DFT results

## Y₃TaO₇ (C222₁, orthorhombic)
LDA results
volume: 12.8 A^3/atom
measured: volume 13.17 Å³/atom (diffraction)

## Y₂ZnAl (P4/mmm, tetragonal)
r2SCAN results
remark: doubtful: two programs disagree under PBEsol
resistivity ρ at 300 K: 33.8 μΩ·cm

## OsAu5 (Cmmm)
PBEsol results
Debye characteristic temperature from elastic data: 183.1 K

## RuCoNiAl3 (P4mm), -2% biaxial strain in the (110) plane
rMS-RPBEl results
theoretical energy band gap: 0.00 eV

## Zn₃Te₂Cl₂ (I2₁3, cubic)
PBEsol results
C44: 18.95 GPa
Poisson's ratio ν_H in the Hill approximation: 0.368

## Y6Sb3TeSe2 (C2/m)
MACE-MPA-0 (machine-learned potential) results
formation energy from the elements: -1.41 eV per atom

## Ge₈S₃SeTe₄ (R-3m, rhombohedral)
PET-OMat-S (machine-learned potential) results
remark: without LO-TO splitting
ω_max(Γ): 170 cm-1

## Ag₂CrInO₄ (C2/m, monoclinic)
PBEsol results
remark: not the ground state
modulus of rigidity (Hill average): 36.96 GPa
Young's modulus E in the Hill approximation: 102.0 GPa
ω_max(Γ) of the simulation cell: 643.1 cm-1
largest local spin magnetic moment μ_spin: 2.536 μB
Poisson's ratio ν_H in the Hill approximation: 0.379
longitudinal sound speed in the polycrystalline material: 5.181 km/s

## calcium nitride hydride (Ca₂NH) (R-3m, rhombohedral)
PBEsol results
formation energy from the elements: -0.90 eV per atom

## molybdenum mononitride (MoN) (P6₃/mmc, hexagonal), biaxially strained by -1.2% in the (11-20) plane
r2SCAN results
theoretical energy band gap: 0.00 eV
measured: unstrained MoN (P63mc): band gap 0 eV (a metal, no gap)

## Ba2Tl2O5 (Ima2), -1.2% biaxial strain in the (001) plane
r2SCAN results
volume: 18.0 A^3/atom
measured: unstrained Ba2Tl2O5 (Pnma): volume 18.17 Å³/atom (diffraction)

## D022 VNi₃, biaxially strained by -0.75% in the (001) plane
PBEsol results
theoretical energy band gap: 0.00 eV

## SnWO₅ (Amm2, orthorhombic), in the IrWO₅ lattice
PBEsol results
near-Fermi-level density of states (DOS, window half-width ≈ 0.2 eV): 0.107 states/eV per atom

## InSnSb (P6₃mc, hexagonal)
rSCAN results
remark: doubtful
near-Fermi-level density of states (DOS, window half-width ≈ 0.2 eV): 0.373 states/eV per atom

## Mg₃Pt₃Ge (R-3m, rhombohedral)
r2SCAN results
near-Fermi-level density of states (DOS, window half-width ≈ 0.2 eV): 0.383 states/eV per atom

## In₂GaAl₃P₆ (C222, orthorhombic)
GW (G0W0 from r2SCAN) results
theoretical energy band gap: 2.25 eV

## SrThI₆ (R-3, rhombohedral)
r2SCAN results
remark: doubtful
hole effective mass m_h* harmonically averaged over directions: 2.265 m₀

## Mo2GaC (P-6m2)
HSE03 results
near-Fermi-level density of states (DOS, window half-width ≈ 0.2 eV): 0.434 states/eV per atom
average v_F: 4.663 10⁵ m/s

## RbAg₃Te₂ (P-3m1, trigonal), +1.6% biaxial strain in (0001), no Poisson relaxation
LDA results
remark: doubtful: it relaxed to a cell whose proportions differ from the given one's by over 8%
theoretical direct band gap: 1.863 eV

## Ni₂Al (Fd-3m, cubic), in the Ni₂In lattice
PBEsol results
near-Fermi-level density of states (DOS, window half-width ≈ 0.2 eV): 1.349 states/eV per atom
largest local spin magnetic moment μ_spin: 0.000 μB

## TiWSi₂C₄ (P3m1, trigonal)
PBEsol results
lowest zone-center optical phonon frequency (negative if imaginary): 76.43 cm-1

## CaCdHf₂O₆ (Imm2, orthorhombic)
r2SCAN results
effective mass of electrons: 0.47 m₀

## Ga3AlAs3N (Pmm2)
r2SCAN results
lowest zone-center optical phonon frequency (negative if imaginary): 75.38 cm-1

## CsCl-type RhIn (Pm-3m, cubic), biaxially strained by +0.8% in the (110) plane
HISS results
near-Fermi-level density of states (DOS, window half-width ≈ 0.2 eV): 0.385 states/eV per atom
average v_F: 5.513 10⁵ m/s
strain energy: 1.841 meV/atom
average of the two in-plane principal stresses (tension taken as positive): 2.002 GPa